compound  space group  case  functional  remark  result  lab value
ZnIn2SnSb4  I-42m  -  Boltzmann equation in r²SCAN  -  off-diagonal share of the lattice thermal conductivity at 300 K from r2SCAN Boltzmann transport 0.79 %; mean fractional phonon linewidth at T = 300 K from r²SCAN Boltzmann transport calculations 0.91 %  -
Fe3Ni12Zn  P4/mmm  -  phonons alone in PBEsol, with the spins held in order, at 300 K  -  electron MFP for e-ph scattering ℓe-ph(300 K) 54.5 nm; ρph(300 K) 3.82 uOhm cm  -
LaCoSi3(110) slab  I4mm  spin polarization neglected  r2SCAN  -  surface formation energy 1.35 J/m2  -
beta-LiGaO2(100) slab  -  -  r2SCAN  -  surface formation energy 1.49 J/m2  -
hexagonal GaTe  P63/mmc  -  AMSET without the carriers' screening of phonons (r²SCAN's bands fitted to HSE06's, with spin-orbit coupling)  -  hole conductivity σp from AMSET (10¹⁹ holes/cm³, 300 K) 221 S/cm; AMSET-calculated mobility at 300 K for a hole concentration of 10¹⁹ cm⁻³ 138 cm²/Vs  -
Bi4O7  P-1  -  r2SCAN  -  electronic contribution to the dielectric constant from r2SCAN 6.15  -
YHfN2  R-3m  -  Ziman's formula (on r²SCAN's electron-phonon coupling, with PBEsol's spin-orbit correction)  -  d ln ρe-ph/dT at T = 300 K (r2SCAN, SOC-corrected where applicable) 0.461 % per K  -
In3SbS6  P21/m  -  HSE06  -  min[E_CB2(k) − E_CB1(k)] for k near the CBM (HSE06, up to 5 eV) 0.27 eV  -
cubic HfO2  Fm-3m  -  r2SCAN  -  V/N 10.8 A^3/atom  volume 11.15 Å³/atom (diffraction)
Ca2Rh3Si  R-3m  -  r2SCAN  -  ρ 6.76 g/cc; decomposition energy (negative if stable) -13 meV/atom; cohesive energy per atom 4.93 eV per atom; total density of states (TDOS) at EF 0.43 per eV per atom  -
CaVO2  R-3m  -  r²SCAN, with HSE06's ε∞  -  static dielectric constant 9.8  -
TaNiGe  Pnma  -  r2SCAN  -  average interband ε2 from 800 to 2500 nm 30.1; volume-normalized absorption cross-section of a small spherical particle in water, averaged over λ = 700–1350 nm 5.3 μm² per μm³; volume-normalized absorption cross-section of a small spherical particle in water, averaged over λ = 400–700 nm 11.8 μm² per μm³  -
Ba4Se3Br  I4/mmm  temperature: 300, grain: 20, mass of: Br, mass: 127.6  Boltzmann equation in r²SCAN+rVV10, with Br's mass set to 127.6  without scattering by electrons; metallic, and in good metals electrons carry most of the heat; the lattice part leaves out scattering by electrons, so may be too high  r2SCAN Boltzmann-transport lattice thermal conductivity κ_lat at 300 K, averaged over x, y and z, with the mass of one element artificially changed 8.77 W m⁻¹ K⁻¹; lattice thermal conductivity along the most conductive direction at 300 K (BTE, r2SCAN, atomic mass of one element changed) 9.42 W m⁻¹ K⁻¹; lattice thermal conductivity along the least conductive direction at 300 K (BTE, r2SCAN, one element's atomic mass modified) 7.48 W m⁻¹ K⁻¹; lattice thermal conductivity anisotropy κ_max/κ_min at 300 K with one element's mass changed (BTE, r2SCAN) 1.26; κ_lat (avg., isotopically pure, 300 K, r2SCAN-BTE, mass of one element modified) 8.91 W m⁻¹ K⁻¹; lattice thermal conductivity along the a axis at 300 K from the Boltzmann transport equation in r2SCAN with the atomic mass of one element changed 9.42 W m⁻¹ K⁻¹  -
Mg2SiSe4  Pnma  -  G₀W₀@r²SCAN, before the exciton  -  theoretical QP gap Eg (G₀W₀, no e–h interaction) 3.86 eV  -
La2MoO6  I41/acd  (116) surface  r2SCAN  -  valence band maximum below the vacuum level 6.33 eV  -
GeSe  Cmcm  -  r²SCAN+rVV10  -  formation energy -0.16 eV per atom  GeSe (Pnma): formation enthalpy -50.3 kJ/mol (298.15 K, fluorine combustion calorimetry)
Na8Sr  I4/mmm  -  r2SCAN  -  total density of states (TDOS) at EF 0.561 per eV per atom  -
TaPd2  Immm  -  the Boltzmann equation for a metal (on r²SCAN's electron-phonon coupling, with PBEsol's spin-orbit correction)  -  r2SCAN electron mean free path at 300 K, including any spin-orbit correction 7.8 nm; phonon-limited electrical resistivity at 300 K (r2SCAN, including any spin-orbit correction) 16.35 uOhm cm; r2SCAN square-wire resistivity ρ (w = 8 nm, T = 300 K, any SOC correction included) 22.9 uOhm cm; electron transport relaxation time τtr at 300 K (Drude model, r2SCAN, incl. any SOC correction) 10.1 fs; maximum-to-minimum directional resistivity ratio 2.66; lowest principal resistivity ρ_min at 300 K (phonon scattering only) 12.38 uOhm cm  -
Pd2Se  Pnma  -  r²SCAN+rVV10, for the best-conducting or the mean polarisation  above a zero of ε1 at 4.83 eV that is too damped to count  lowest plasmon energy (best-conducting or mean polarization) 16.52 eV  -
SrPdGa3  Cmcm  -  r²SCAN, with independent particles  -  film k at 193 nm 1.81; film RI at 193 nm 1.12  -
NbCoB2  Pnma  -  r²SCAN, from the optical spectrum  -  free-carrier plasma frequency ωp 2.85 eV  -
γ-LiFeO2  -  -  r²SCAN+U, with HSE06's ε∞  -  maximum phonon frequency ω_max at Γ (with NAC) 704 cm^-1; static birefringence Δn(0) 1.992  -
Ag3Al4  R-3m  -  r²SCAN+D4  -  modulus of elasticity in shear 42 GPa; Young's modulus of elasticity 112 GPa  -
CdZn2Se3  Cc  -  DD-RSH-CAM with spin-orbit coupling  -  theoretical bandgap 2.46 eV  -
L12 Cu3Al  -  -  r2SCAN  -  formation energy -0.19 eV per atom  Cu3Al (phase not stated): formation enthalpy -16.8 kcal/mol, or -0.182 eV/atom (298 K)
Lu2WO6  P2/c  -  r²SCAN's bands fitted to HSE06's (with spin-orbit coupling)  -  bandgap of the input band structure (HSE06 with SOC) 4.67 eV  -
HfIn4C4  P-3m1  -  r2SCAN  -  theoretical bandgap 0.00 eV  -
Li2MgIn  Fm-3m  -  r2SCAN  -  formation energy -0.27 eV per atom  -
La4SiO2  R-3m  -  r²SCAN+rVV10  -  V/N 23.8 A^3/atom  -
HfPd2Cd  Fm-3m  -  r²SCAN, for the best-conducting or the mean polarisation  above a zero of ε1 at 2.04 eV that is too damped to count  lowest plasmon energy (best-conducting or mean polarization) 11.20 eV  -
PdCd6  Cmcm  (100) surface  r2SCAN  -  surface formation energy 0.75 J/m2  -
RbCeCuSe3  Cmcm  -  r²SCAN+rVV10  -  V/N 27.5 A^3/atom  -